With DD-RSH-CAM, we obtain for CaZrGeO5 (C2/c) (-1.6% biaxial strain in the (001) plane) a computed bandgap energy of 7.57 eV.
With GGA-PBEsol, we obtain for CaZnO2 (Cmcm) a harmonic average of the effective mass of holes over crystal directions of 1.106 m0.
Calculations on hexagonal Pd3In (P6_3/mmc) with GGA-PBEsol yield an electronic density of states near the Fermi level (within about 0.2 eV) of 0.834 states/eV per atom, a Hill-averaged shear modulus G_H of 44.25 GPa, a VRH Young's modulus of 122.3 GPa, an elastic stiffness c11 of 228.0 GPa, an elastic stiffness c12 of 156.1 GPa and an elastic stiffness c13 of 124.3 GPa.
With SevenNet-l3i5 (machine-learned potential), we obtain for W2TiC2Si (Cm) (remark: doubtful: it relaxed to a cell whose proportions differ from the given one's by over 8%) a volume of 12.0 Å³ per atom.
With PET-MAD-S 1.6 (machine-learned potential), we obtain for Ca2Ag8ZnHg (P-6m2) a lowest q = 0 optical phonon frequency ν_opt (minus sign if imaginary) of 27.41 cm^-1.
Calculations on trigonal CaScLi2Ga2 (P-3m1) ((0001)-plane biaxial strain: +4.5%) with r²SCAN yield an electronic density of states near the Fermi level (within about 0.2 eV) of 0.599 states/eV per atom, a strain energy per atom of 27.84 meV per atom and a direction-averaged in-plane stress σ_ip (positive for tension) of 4.352 GPa.
With r²SCAN, we obtain for trigonal ordered Ga0.5Al1.5NP (P3m1) ((0001)-plane biaxial strain: +1.5%) a lowest q = 0 optical phonon frequency ν_opt (minus sign if imaginary) of 87.12 cm^-1.
Calculations on Ca2PdSe (R-3m) with r²SCANh yield a computed minimum direct energy gap of 0.910 eV.
Calculations on MgCd3S4 (P-43m) (-2.4% biaxial strain in the (001) plane, other dimensions held) with HSE (remark: without LO-TO splitting) yield a highest optical phonon frequency at Γ of 361 cm^-1.
With EV93, we obtain for Fr2CsScF6 (I4/m) an average ε_∞ of 2.331, a n_avg (long-wavelength limit, mean over directions) of 1.527 and a n_e − n_o of 0.006.
Calculations on hexagonal molybdenum dinitride (P-6m2) ((0001)-plane biaxial strain: -2%) with GGA-PBEsol yield a lowest q = 0 optical phonon frequency ν_opt (minus sign if imaginary) of 591.7 cm^-1, a lattice thermal conductivity (κ_xx + κ_yy + κ_zz)/3 at 300 K of 188.6 W/(m·K), an in-plane (⊥ c) lattice thermal conductivity at 300 K of 171.8 W/(m·K), a c-axis κ_lat at 300 K of 222.2 W/(m·K) and an average κ_L at 300 K (isotopically pure) of 264.9 W/(m·K).
With r²SCAN, we obtain for monoclinic Mg2CoZn2Hg (C2/m) (remark: without LO-TO splitting) a highest optical phonon frequency at Γ of 285 cm^-1.
With LDA, we obtain for cubic Ti6Ga2O (Fm-3m) (remark: doubtful: it includes the strain energy of another functional's geometry) an E_f of -1.01 eV/atom.
With PET-OMAD-S (machine-learned potential), we obtain for rhombohedral copper aluminum telluride (R3m) (ε_[1-100] = +1.5%, uniaxial) a volume of 27.2 Å³ per atom.
With r²SCAN, we obtain for monoclinic Ag2P2O7 (C2/m) (remark: doubtful: the gap is so narrow that the bands may be crossed or inverted) a computed bandgap energy of 0.05 eV.
Calculations on tetragonal LiAg3I4 (I-42m) (biaxially strained by +3% in the (001) plane, cell otherwise fixed) with HISS+SOC yield a computed bandgap energy of 3.16 eV.
With r²SCAN, we obtain for orthorhombic ordered Sn0.5Si0.5O2 (Cmmm) a volume of 9.9 Å³ per atom.
Calculations on MnZnP2O7 (C2) with GGA-PBEsol yield a CBM effective mass of 0.87 m0.
Experiment gives unstrained AlN (P63mc) a volume of 10.43 Å³/atom (diffraction). With GGA-PBEsol, we obtain for wurtzite aluminium nitride (P6_3mc) (ε_[0001] = +1%, uniaxial) a volume of 10.5 Å³ per atom.
With BEEF-vdW, we obtain for CuAu2NiIn (P3m1) a computed bandgap energy of 0.00 eV.
Calculations on orthorhombic bismuth metasilicate (Cmc2_1) (-3% strain along [100], no Poisson relaxation) with r²SCAN (remark: without LO-TO splitting) yield a highest optical phonon frequency at Γ of 1040 cm^-1.
With HSE, we obtain for monoclinic NaLi2TaO4 (C2/m) (remark: doubtful: it includes the strain energy of another functional's geometry) an alloy formation enthalpy from the C2/m parent compounds Li3TaO4 and Na3TaO4 of 22.36 meV per atom.
With LDA, we obtain for tetragonal Mg4PdCu (I422) (remark: doubtful) an electronic density of states near the Fermi level (within about 0.2 eV) of 0.452 states/eV per atom.
Calculations on monoclinic Co2Fe (C2/c) with GGA-PBEsol yield a volume of 10.7 Å³ per atom.